Calculated properties

Within DFT (r2SCAN), a neutral missing Co atom in TiRuCoGe [F4̄3m] (32-atom cell) (remark: doubtful) is found to have an average nearest-neighbor outward relaxation at the defect site of -0.069 Å and a maximum atomic displacement in the host lattice of 0.091 Å.
The (110) surface plane of ZrW₄Mo₅ [P4/mmm] (6.7 Å film) was studied in DFT (r2SCAN), where its nearest-neighbor distance averaged over all atoms equals 2.673 Å, its slab thickness d between the centres of the outermost atoms equals 4.828 Å and its shortest interatomic distance equals 2.618 Å.
The (010) surface plane of Ti₂Ni₂GeSi [Pmc2₁] (14.0 Å film) was studied in hybrid DFT (HSE06) (remark: doubtful: it includes the strain energy of another functional's geometry), where its surface energy equals 2.59 J m⁻².
Within HISS, Sb at the Bi position in trirutile-type MgBi₂O₆ (12.5% Sb) is found to have a calculated max. energy gap near E_F of 2.478 eV and a calculated E_LUMO − E_HOMO of 2.478 eV. As measured, undoped MgBi2O6 (trirutile, P42/mnm) has a band gap of 1.61 eV.
Within hybrid DFT (HSE06), CsO₄Br [I4₁/amd] is found to have a unit-cell parameter a of 5.823 Å, a length of lattice vector c of 14.92 Å, a ρ of 3.634 g/cm³, a nearest-neighbor distance averaged over all atoms of 1.884 Å and an average distance from Br to its 4 nearest neighbors of 1.615 Å. Measurements on it find a = 5.751, c = 14.821 Å (diffraction).
Within r²SCAN+D3(BJ), neutral H in an interstitial position in TiMo₃Se₈ [P6̄m2] (36-atom cell) is found to have a maximum atomic displacement in the host lattice of 0.118 Å.
Within B1WC, a neutral missing As atom (4-fold site) in NaBe₄As₃ [R3̄m] (32-atom cell) is found to have a calculated max. energy gap near E_F of 0.498 eV and a calculated E_LUMO − E_HOMO of 0.000 eV.
Within HSEsol, the (001) surface of MgAg8Sn2 [C2/m] (12.7 Å film) (remark: doubtful: it includes the strain energy of another functional's geometry) is found to have a surface energy of 0.92 J m⁻².